Calculated properties

| compound | symmetry | case | expt. | theory | remark | result |
|---|---|---|---|---|---|---|
| Mg$_2$B | P$\bar{3}$m1, No. 164 | - | - | DFT (PBEsol) | - | resistivity times mean free path, ρλ (in the basal plane) 11.18 10⁻¹⁶ Ω m²; resistivity times mean free path, ρλ (along c) 15.21 10⁻¹⁶ Ω m²; Poisson's ratio (Hill average) 0.250; longitudinal speed of sound in a polycrystal 7.547 km/s; transverse speed of sound in a polycrystal 4.358 km/s; elastic Debye temperature 574.8 K |
| RbLi2OCl | P4/mmm, no. 123 | - | - | hybrid DFT (HSE06) | - | density 2.493 g/cm³; mean distance to the nearest neighbour 2.417 Å; lattice constant a 4.163 Å; lattice constant c 5.796 Å; mean distance from the Li site to its 2 nearest neighbours 2.081 Å |
| SiP (silicon phosphide) | R$\bar{3}$m, No. 166 | at 1.5 GPa | SiP (Cmc21) at ambient pressure: highest zone-centre phonon = 554 cm⁻¹ (polarised Raman) | SevenNet-l3i5+D3(BJ) (machine-learned potential) | without LO-TO splitting | highest zone-center phonon frequency 512 cm⁻¹ |
| Pb$_4$SSe$_2$Te | P2/m, No. 10 | - | - | SevenNet-0 (machine-learned potential) | - | shear modulus (Hill average) 18.55 GPa; Young's modulus (Hill average) 48.47 GPa; Poisson's ratio (Hill average) 0.306; longitudinal speed of sound in a polycrystal 2.927 km/s; transverse speed of sound in a polycrystal 1.547 km/s; elastic Debye temperature 164.5 K |